Calculated properties

According to PET-OMat-S (machine-learned potential), Mn3Fe3Cd2 in P-6m2 has an atomic volume of 14.8 Å³/atom.
At the DFT (PBE) level, Ta₂Nb₃N₅ in R3̄m, no. 166 shows a cell length a of 3.128 Å, a lattice parameter c of 38.22 Å, a density of 10.93 g/cm3 and a nearest-neighbor distance averaged over all atoms of 2.198 Å.
At the vdW-DF-C09 level, SrPbZrNbO6 in I-4 (remark: doubtful: it includes the strain energy of another functional's geometry) shows a ΔH_f of -2.96 eV/atom.
According to DFT-LDA, MnFeNi₂P₂ in Pmn2₁, no. 31 (-2% uniaxial deformation along [100]) has a density of states within about 0.4 eV of the Fermi energy of 0.723 states/eV per atom, a spin polarization near the Fermi level of -51.39 % and a largest local magnetic moment (spin contribution) of 2.405 Bohr magnetons.
At the r2SCAN meta-GGA level, PdSi in P4/nmm shows an atomic volume of 14.2 Å³/atom. In experiments on PdSi (Pnma), the volume is 14.51 Å³/atom (diffraction).
According to HSE06@PBE, HfZrO₄ in R3̄m, no. 166 has a calculated band gap of 5.48 eV.
According to DFT (PBE), LiAgTa₂O₆ in R3, no. 146 (remark: doubtful) has a directionally averaged hole effective mass (harmonic mean) of 1.852 m_e.
According to r2SCAN meta-GGA, GeSi3O8 in Immm (+1.5% biaxial strain in the (010) plane) has an atomic volume of 8.4 Å³/atom.
According to DFT (PBEsol), SnSi4C in P3m1 has a density of states within about 0.2 eV of the Fermi energy of 0.264 states/eV per atom.
At the PBE+D3(BJ) level, Hg3S2Te in C2 (C2 order with 27% unlike pairs) shows a cell length a of 7.684 Å, a lattice constant b of 4.227 Å, a lattice parameter c of 9.711 Å, a density of 8.361 g/cm3 and a nearest-neighbor distance averaged over all atoms of 2.472 Å.
According to r2SCAN meta-GGA, Si₂CO₆ in C222, no. 21 has an atomic volume of 11.5 Å³/atom.
At the DFT (PBEsol) level, B32 LiIn shows an atomic volume of 19.8 Å³/atom. In experiments on LiIn (Fd-3m), the volume is 19.53 Å³/atom (diffraction).